Crystal & Space group & Case & Functional & Remark & Result & measured \\
\hline
Ag2Ga2S3Te & C2 & +0.75% biaxial strain in the (010) plane & PET-OMat-S (machine-learned potential) & - & strain energy 0.511 meV per atom; direction-averaged in-plane stress σ$_{ip}$ (positive for tension) 0.445 GPa & - \\
Sc$_{2}$O$_{2}$Se & P$\bar{3}$m1 & - & r2SCAN & - & V/N 14.3 A^3/atom & - \\
Na2CaCl4 & Cmmm & - & r2SCAN & - & minimum optical phonon frequency ω$_{min}$ at the Γ point (imaginary modes negative) 65.88 cm-1; average ε$_{∞}$ 2.412; orientationally averaged refractive index in the long-wavelength limit 1.553 & - \\
HP1-SiS$_{2}$ & P2$_{1}$/c & +0.8% strain applied along the [010] axis & r2SCAN+D3(BJ) & without LO-TO splitting & highest optical phonon frequency at Γ 605 cm-1 & unstrained SiS2 (bulk chain structure of edge-sharing tetrahedra, Ibam): highest zone-centre phonon 630 cm⁻¹ (Raman) \\
MgRbAsBr$_{3}$Cl$_{3}$ & P1 & - & PBEsol & - & m$_{e}$* 1.27 mₑ & - \\
Ga2TaAsO8 & Cmmm & -3.6% biaxial strain in the (010) plane, other dimensions held & r2SCAN & - & minimum optical phonon frequency ω$_{min}$ at the Γ point (imaginary modes negative) -101.7 cm-1; average ε$_{∞}$ 4.287; orientationally averaged refractive index in the long-wavelength limit 2.071 & - \\
GaRb$_{2}$F$_{5}$ & P4/mmm & - & HISS & - & calculated E$_{g}$ 9.07 eV & - \\
Co$_{3}$Ti$_{2}$Sc & P4/mmm & - & PBEsol & - & V/N 13.3 A^3/atom & - \\
AgTlSe2 & R-3m & - & mBEEF & - & density of states within about 0.2 eV of the Fermi energy 0.630 states/eV per atom; mean carrier speed at the Fermi energy 4.908 10⁵ m/s & - \\
Y2Ni8SnGe & Immm & - & HSE06 & - & formation energy -0.42 eV/atom & - \\
In$_{2}$LaRbBr$_{6}$ & R3 & - & G0W0+BSE & doubtful & binding energy E$_{bind}$ of the lowest momentum-direct exciton 0.975 eV; refractive index at λ = 589 nm from the Bethe–Salpeter equation 1.927 & - \\
SnPbGe3Si3 & Pm & +1.6% biaxial strain in the (001) plane & GAM & - & V/N 27.1 A^3/atom & - \\